Computed values

| Formula | Space group | System | Method | Result | observed |
|---|---|---|---|---|---|
| perovskite YRuO$_{3}$ | - | - | AM05 | density of states within about 0.4 eV of the Fermi energy 0.599 states/eV per atom; spin polarization around the Fermi energy -28.09 %; max. atomic spin moment m$_{s}$ 0.680 μ_B | ordered moment 0.33 μB (for Ru, 1.7 K, neutron powder diffraction) |
| Nb$_{2}$C | #164 | - | DFT-r2SCAN | density of states within about 0.4 eV of the Fermi energy 0.403 states/eV per atom; highest phonon frequency at q = 0 for the cell used in the calculation 636.7 cm⁻¹ | - |
| sudovikovite (PtSe$_{2}$) | - | - | DFT-r2SCAN | density of states within about 0.4 eV of the Fermi energy 0.208 states/eV per atom | - |
| YGa$_{2}$ | #194 | same cell size and shape as CaGa$_{2}$ | BLYP | density of states within about 0.4 eV of the Fermi energy 0.582 states/eV per atom | - |